Simulation summary

[DFT-HSE06] iron monoboride (FeB) (space group No. 63), (100) surface, d_slab = 7.1 Å: net magnetic moment μ = 1.16 Bohr magnetons per atom
[rVV10] Np2Se5 (space group P42/nmc) (remark: doubtful: the k-mesh, or the interpolation on it, may be too coarse): net magnetic moment μ = 0.91 Bohr magnetons per atom
[optB88-vdW] VRhAs, (100) film, about 12 Å thick, with Bi for the outermost As (remark: doubtful): net magnetic moment μ = 0.10 Bohr magnetons per atom
[DFT-PBEsol] RhCo3 (space group No. 221): net magnetic moment μ = 1.38 Bohr magnetons per atom
[DFT-r2SCAN] Co4PtNi (space group Pmm2): net magnetic moment μ = 1.45 Bohr magnetons per atom
[HSE12s] HfMoSn2Se8 (space group No. 12) (remark: not the ground state): net magnetic moment μ = 0.16 Bohr magnetons per atom
[DFT-HSE06] Mg3NiO4 (space group No. 65): net magnetic moment μ = 0.25 Bohr magnetons per atom
[DFT-PBEsol] FePd3Cu (space group No. 63), (100) surface, d_slab = 7.8 Å: net magnetic moment μ = 0.83 Bohr magnetons per atom
[HSE12] Tl2MnSnCl6 (space group R-3) (remark: not the ground state): net magnetic moment μ = 0.50 Bohr magnetons per atom
[DFT-PBEsol] PrNiGe2 (space group No. 63): net magnetic moment μ = 0.52 Bohr magnetons per atom [measured: saturation moment per atom 0.6375 μB (along b, 5 K, SQUID magnetometry at 5 T along the easy b axis)]
[DFT (LDA)] Rb2TiF5 (space group No. 71), (010) surface, d_slab = 12.6 Å: net magnetic moment μ = 0.12 Bohr magnetons per atom
[HSEsol] MnZnF4 (space group P21/c) (remark: not the ground state): net magnetic moment μ = 0.83 Bohr magnetons per atom
[DFT-PBEsol] Fe4CoGa (space group P4/mmm), (110) surface, 8.1 Å film: net magnetic moment μ = 1.85 Bohr magnetons per atom
[DFT (LDA)] VSe5 (space group Cmcm): net magnetic moment μ = 0.16 Bohr magnetons per atom
[DFT (LDA)] Sc2Co3Cu2Au2 (space group No. 42): net magnetic moment μ = 0.34 Bohr magnetons per atom
[DFT-PBEsol] LaCmCl6 (space group No. 174): net magnetic moment μ = 0.88 Bohr magnetons per atom